Calculated properties

We ran an optimally tuned hybrid with spin-orbit coupling on Li2MoO3(TeO3) (P21/c) (on the r2SCAN structure) and found that its theoretical band gap is 5.03 eV. When ottemannite Sn₂S₃ is calculated with OFR2, the theoretical band gap is 0.69 eV. In the lab, it shows a band gap of 1.1 eV (single crystal, 300 K, indirect, XPS and IPES). We ran r2SCAN on Na₂Ti₂As₂O (I4/mmm, #139) and found that its theoretical band gap is 0.17 eV. We ran RPBE on Cs₂AgBiCl₆ double perovskite (Fm-3m, #225) and found that its theoretical band gap is 2.10 eV. As measured, it has a band gap of 2.77 eV (elpasolite (double perovskite), powder, indirect). We ran QSGW on Bi3O4Cl (C2/c) (on the r2SCAN structure) and found that its theoretical band gap is 5.03 eV. In experiments on it, the band gap is 3.16 eV (powder, optical absorption edge). When orthorhombic SnSe (Pnma, #62) (geometry: r2SCAN-rVV10) is calculated with HSE06, the theoretical band gap is 1.04 eV. Experimentally, it has a band gap of 0.88 eV (polycrystal, 95% dense, UV-Vis-NIR reflectance). We ran CAM-B3LYP on 2MC-Sb₅O₇I (geometry: r2SCAN-rVV10) and found that its theoretical band gap is 6.37 eV. As measured, Sb5O7I (P21/c) has an optical gap of 3.3 eV (2MC, single crystal, 298 K, optical absorption edge). We ran vdW-DF3-opt2 on CsErZnTe₃ (cesium erbium zinc telluride) (Cmcm, #63) (remark: 4f levels left out) and found that its theoretical band gap is 1.26 eV. In the lab, it shows a band gap of 2.12 eV (orthorhombic, approximate). We ran r2SCANh on RbCuZrS₃ (rubidium copper zirconium sulfide) (Cmcm, #63) and found that its theoretical band gap is 1.46 eV. When it is measured, the band gap is 1.44 eV (diffuse reflectance). When AlVTe2O8 (P21/c) is calculated with vdW-DF-cx, the theoretical band gap is 2.52 eV. Measurements on AlVTe2O8 (P21/c) find a band gap of 2.9 eV (UV-vis diffuse reflectance). We ran PBE+U on cubic perovskite KNiF₃ and found that its theoretical band gap is 5.44 eV. Measurements on KNiF3 (Pm-3m) find a band gap of 6.2 eV (cubic perovskite, approximate value). We ran QSGW with the vertex on cubic perovskite CsCaCl₃ (geometry: r2SCAN-rVV10) and found that its theoretical band gap is 8.95 eV. We ran GLLB-SC on Rb₂AgVS₄ (rubidium silver vanadium sulfide) (Fddd, #70) (geometry: r2SCAN-rVV10) and found that its theoretical band gap is 2.29 eV. We ran LDA on PbCrO4 (P21/c) and found that its theoretical band gap is 1.56 eV. As measured, it has a band gap of 2.3 eV (monazite, monoclinic P21/n, optical absorption). We ran optB86b-vdW on ferroelectric LiNbO₃ (R3c, #161) and found that its theoretical band gap is 3.50 eV. Measurements on it find a band gap of 4.0 eV (approximate). When zircon-type YVO₄ (at the r²SCAN equilibrium geometry) is calculated with PBE0, the theoretical band gap is 5.26 eV. When it is measured, the band gap is 3.5 eV (host of activated phosphor). We ran PBE0 on Tl₂Hg₃Te₄ (thallium mercury telluride) (C2/c, #15) (geometry: r2SCAN-rVV10) and found that its theoretical band gap is 1.91 eV. Measurements on Tl2Hg3Te4 (C2/c) find an optical gap of 0.9 eV (at an unstated temperature). We ran PBEsol-1/2 on CdI2-type GeI2 (P-3m1) (on the r2SCAN+rVV10 structure) and found that its theoretical band gap is 3.08 eV. Measurements on it find a band gap of 2.59 eV (optical measurement). We ran HSE06 on scheelite-type CaMoO₄ and found that its theoretical band gap is 5.06 eV. Measurements on CaMoO4 (I41/a) find a band gap of 3.79 eV (tetragonal scheelite, powder, UV-vis diffuse reflectance). We ran HSE06+D3 on bismuthinite (Bi₂S₃) and found that its theoretical band gap is 1.86 eV. When it is measured, the band gap is 1.3 eV (direct). We ran HSE06 on rutile-type MnF₂ (after r2SCAN+U structural relaxation) and found that its theoretical band gap is 4.81 eV. When MnF2 (P42/mnm) is measured, the band gap is 9.0 eV (rutile). When tetragonal SnO is calculated with vdW-DF3-opt2, the theoretical band gap is 0.21 eV. In the lab, it shows a band gap of 0.7 eV (indirect, optical absorption). We ran PBE0 on SbSeI (Pnma, #62) (geometry: r2SCAN-rVV10) and found that its theoretical band gap is 2.61 eV. Experimentally, SbSeI (Pnma) has a band gap of 1.66 eV. When natrotantite (Na₂Ta₄O₁₁) is calculated with r2SCANh, the theoretical band gap is 4.86 eV. In experiments on Na2Ta4O11 (R-3c), the band gap is 4.1 eV (powder, UV-vis diffuse reflectance).